Calculated properties

CuAu-ordered InGaSb2 in P-4m2, +1% biaxial strain in the (001) plane | rSCAN | volume per atom: 32.4 Å^3/atom
NiCuSn3 intermetallic in No. 156 | WC | D(E) averaged from about 0.2 eV below to about 0.2 eV above EF: 0.494 states/eV per atom
GaAlN2 in Pmc21 | DFT (LDA) | cell parameter a: 3.124 angstrom | b-axis lattice constant: 5.399 angstrom | unit-cell edge length c: 5.061 angstrom | crystal density: 4.851 g/cm^3 | mean nearest-neighbour distance: 1.891 angstrom
strontium zirconium oxide SrZrO3 in No. 74 | PBE0@PBE | theoretical band-gap energy: 6.15 eV
TiNbCl6 in Fm-3m, at 4 GPa | AM05 | D(E) averaged from about 0.2 eV below to about 0.2 eV above EF: 0.560 states/eV per atom
ordered Si0.5Ge0.5 in No. 194 | optB88-vdW | volume per atom: 19.3 Å^3/atom
Cr3Si-type Nb3Sb | PET-OMat-S (machine-learned potential) | volume per atom: 18.8 Å^3/atom [measured: volume 18.19 Å³/atom (diffraction)]
TiTa intermetallic in No. 65 | PET-MAD-S 1.6 (machine-learned potential) (remark: doubtful: it relaxed to a cell whose proportions differ from the given one's by over 8%; without LO-TO splitting) | highest optical phonon frequency at Γ: 213 cm-1
ordered MnGa0.5Al0.5In in No. 99 | MACE-MPA-0 (machine-learned potential) (remark: not the ground state) | bulk elastic modulus: 64 GPa
CrNbHfN3 in P3m1 | PET-OMat-S (machine-learned potential) (remark: not the ground state) | formation enthalpy: -1.07 eV atom⁻¹
ordered In0.6Al0.4P in No. 160 | DFT (LDA) (remark: doubtful: it includes the strain energy of another functional's geometry) | formation enthalpy: -0.33 eV atom⁻¹
ordered InTe0.5Se0.5 in No. 160 | r²SCAN+D3(BJ) | formation enthalpy: -0.54 eV atom⁻¹